DFT results

SCAN+rVV10 gives rhombohedral dimanganese trioxide (R-3, rhombohedral) (-3% biaxial strain parallel to (0001), zero out-of-plane strain) a largest spin moment on one atom of 4.636 μB. As measured, unstrained Mn2O3 (Pbca) has an ordered moment of 3.3 μB (for Mn, 2 K, neutron powder diffraction).
HSEsol gives LaFeO3 (R-3c) (spins parallel) a largest spin moment on one atom of 3.974 μB. In the lab, LaFeO3 (orthorhombic perovskite, Pnma) shows an ordered moment of 4.4 μB (for Fe, neutron diffraction).
DFT-HSE06 predicts that monoclinic Mn<sub>2</sub>Cl<sub>2</sub>BrI (Cm, monoclinic) (two-up, one-down spin sequence) has a largest spin moment on one atom of 4.574 μB and an energy relative to the parallel start of -0.857 meV per Mn atom.
DFT-r2SCAN gives monoclinic Mn<sub>3</sub>FePb<sub>2</sub>F<sub>12</sub> (C2, monoclinic) a largest spin moment on one atom of 4.423 μB.
N12-SX predicts that cubic CsNaMnH<sub>6</sub> (F-43m, cubic) has a largest spin moment on one atom of 2.921 μB.
DD-RSH-CAM gives tetragonal oxygen (P4<sub>1</sub>2<sub>1</sub>2, tetragonal) a largest spin moment on one atom of 0.721 μB.
DFT-r2SCAN gives MgMn2Sn2O5 (Cm) (remark: not the ground state) a largest spin moment on one atom of 4.454 μB.
DFT-HSE06 predicts that rhombohedral CrNi<sub>3</sub>S<sub>6</sub> (R-3, rhombohedral) (in the unit cell of CrMn<sub>3</sub>S<sub>6</sub>) has a largest spin moment on one atom of 2.558 μB.
EV93 gives cubic thallium manganese fluoride (Pm-3m, cubic) a largest spin moment on one atom of 4.549 μB. Experiment gives it an ordered moment of 4.9 μB (cubic perovskite, for Mn, 4.2 K, neutron diffraction).
DFT-HSE06 gives trigonal sodium chromium disulfide (P-3m1, trigonal) (in the unit cell of NaCrSe<sub>2</sub>) a largest spin moment on one atom of 3.077 μB. In the lab, unstrained NaCrS2 (R-3m) shows an ordered moment of 2.48 μB (for Cr, powder neutron diffraction).
DFT-HSE06 gives monoclinic Ca<sub>2</sub>IrInO<sub>6</sub> (C2/m, monoclinic) (in the unit cell of Sr<sub>2</sub>IrInO<sub>6</sub>) a largest spin moment on one atom of 1.267 μB.
HSE12s predicts that orthorhombic Mo<sub>2</sub>NbVSe<sub>8</sub> (Pmm2, orthorhombic) has a largest spin moment on one atom of 1.650 μB.
WC gives pyrite-type nickel difluoride (magnetic configuration: parallel) a largest spin moment on one atom of 1.705 μB. In the lab, NiF2 (P42/mnm) shows an ordered moment of 1.99 μB (for Ni, at a low temperature).
r²SCAN+rVV10 gives trigonal VInSbF<sub>6</sub> (P3, trigonal) (two-up, one-down spin sequence) a largest spin moment on one atom of 2.659 μB and an energy relative to the parallel start of -0.329 meV per V atom.
DFT-HSE06 predicts that rhombohedral CoCrH<sub>6</sub> (R-3, rhombohedral) has a largest spin moment on one atom of 3.105 μB and a median energy of the optical transitions of 3.845 eV.
N12-SX predicts that cubic Ba<sub>2</sub>UMnS<sub>6</sub> (Fm-3m, cubic) has a largest spin moment on one atom of 4.053 μB.
PBE0 gives rhombohedral CaMn<sub>3</sub>SiGe<sub>3</sub>O<sub>12</sub> (R-3, rhombohedral) (in the unit cell of CaCu<sub>3</sub>SiGe<sub>3</sub>O<sub>12</sub>) a largest spin moment on one atom of 4.583 μB.
DFT (LDA) gives tetragonal Tl<sub>2</sub>VI<sub>5</sub>Br (I4mm, tetragonal) a largest spin moment on one atom of 1.278 μB.
PBEsol+U+SOC gives tetragonal gadolinium vanadate (I4<sub>1</sub>/amd, tetragonal) a largest spin moment on one atom of 6.807 μB and a largest orbital moment on one atom, in size of 0.008 μB.
DFT-r2SCAN predicts that orthorhombic CdMnSSe (Pmm2, orthorhombic) (ferromagnetic configuration) has a largest spin moment on one atom of 4.328 μB.
DFT-r2SCAN predicts that orthorhombic CrNiSi (Pnma, orthorhombic) (udud magnetic order) has a largest spin moment on one atom of 3.035 μB.
DFT-PBEsol predicts that tetragonal BaMo<sub>2</sub>O<sub>4</sub> (I4<sub>1</sub>/amd, tetragonal) (in the unit cell of CaMo<sub>2</sub>O<sub>4</sub>) has a largest spin moment on one atom of 1.165 μB.
DFT-HSE06 predicts that cubic BaSrFeSbO<sub>6</sub> (F-43m, cubic) has a largest spin moment on one atom of 4.227 μB.
r²SCAN+rVV10 predicts that rhombohedral C<sub>6</sub>H<sub>18</sub>Cr<sub>2</sub>N<sub>12</sub> (R-3, rhombohedral) (ε_[1-100] = +0.8%, uniaxial) has a largest spin moment on one atom of 2.697 μB, an energy relative to the unstrained cell of 0.051 meV/atom and a uniaxial stress, positive in tension of 0.157 GPa.